According to HSE06, Hf4Mn (I4/m) has a volume of 20 Å³/atom.

According to PET-MAD-S 1.6+D3(BJ) (machine-learned potential), AgInTeS (I2_12_12_1) (-1% [100] uniaxial strain) has a volume of 28 Å³/atom.

At the CHGNet 0.3.0 (machine-learned potential) level, Cu3AsS2Se2 (Fmm2) (+0.8% biaxial strain in the (100) plane) shows a volume of 20 Å³/atom.

At the r2SCAN level, AuCu2AsSe4 (P-42m) shows a volume of 21 Å³/atom.

According to r2SCAN, Ba3Mg4Zn2Sb6 (P31m) (-1.6% [11-20] uniaxial strain) has a volume of 31 Å³/atom.

According to HSE06+D3(BJ), Ga3Se2S (P3m1) (at a pressure of 3 GPa) has a volume of 21 Å³/atom.

According to HSE06, 2H-indium(III) arsenide has a volume of 28 Å³/atom. Measurements on InAs (F-43m) find a volume of 27.79 Å³/atom (diffraction).

At the r2SCAN-L level, Ag2CeN2 (P-3m1) ((0001) plane strained biaxially by -1.2%) shows a volume of 15 Å³/atom.

At the PBEsol level, La2AuCdSi2 (P-6m2) shows a volume of 23 Å³/atom.

At the PBEsol level, SrTa4O11 (P6_322) (at a pressure of 8 GPa) shows a volume of 12 Å³/atom. In experiments on SrTa4O11 (P6322) at ambient pressure, the volume is 13.05 Å³/atom (295 K, diffraction).

At the HSE06 level, Ba2Pb4HfO8 (I4/mmm) shows a volume of 19 Å³/atom.

According to PET-MAD-S 1.6 (machine-learned potential), PbO2 (I4/m) has a volume of 18 Å³/atom. Experimentally, PbO2 (P42/mnm) has a volume of 13.87 Å³/atom (diffraction).

According to PBEsol, Fe2Co2Pd3 (R3m) ((0001) plane strained biaxially by +1.6%) has a volume of 13 Å³/atom.

According to PBEsol, Hf2NbMo3 (R-3m) ((0001) plane strained biaxially by +2%) has a volume of 18 Å³/atom.

According to PBEsol, Hf4FeCuP2 (Pm) (+3% [001] uniaxial strain) has a volume of 16 Å³/atom.

At the PBEsol level, Mg3WN4 (C2/m) shows a volume of 12 Å³/atom.

According to r2SCAN, Cd2GeSiP4 (I-4) has a volume of 22 Å³/atom.

According to PBEsol, CuScTe2 (I-42d) has a volume of 29 Å³/atom.

According to r2SCAN+D4, B4As3P (P-43m) has a volume of 13 Å³/atom.

According to PBEsol, ordered Sn0.75Ge0.25S (P2/c) has a volume of 23 Å³/atom.

At the EAM (force field) level, Ti2WPt3 (P3m1) (at a pressure of 6 GPa) shows a volume of 16 Å³/atom.

At the PBEsol level, MgZrCo2 (Fm-3m) ((110) plane strained biaxially by +3%) shows a volume of 15 Å³/atom.

According to r2SCAN, ZrNiGe (Pnma) has a volume of 16 Å³/atom.

According to rev-vdW-DF2, SrCaBi4O8 (Cm) has a volume of 18 Å³/atom.

At the MACE-MPA-0 (machine-learned potential) level, Ba2CoPtN (P4/mmm) (at a pressure of 6 GPa) shows a volume of 21 Å³/atom.

According to r2SCAN+SOC, Hg5ZnSTe5 (P3m1) has a volume of 32 Å³/atom.

According to r2SCAN, Y4Pt3Ga (Pmm2) ((001) plane strained biaxially by -1%) has a volume of 22 Å³/atom.

According to vdW-DF3-opt1, tetrafluoromethane (C2/c) (at a pressure of 8 GPa) has a volume of 9 Å³/atom.

At the r2SCAN level, calcium titanium oxide (P4/mbm) shows a volume of 11 Å³/atom. In experiments on CaTiO3 (Pnma), the volume is 11.17 Å³/atom (298 K, diffraction).

According to PBEsol, BaSr2Hg4 (Immm) has a volume of 32 Å³/atom.

According to PET-OMat-S (machine-learned potential), FeCoCd (P6_3/mmc) has a volume of 14 Å³/atom.

According to HSE06, Na3Mn2SbO6 (C2/m) has a volume of 12 Å³/atom. Experimentally, it has a volume of 11.72 Å³/atom (298 K, diffraction).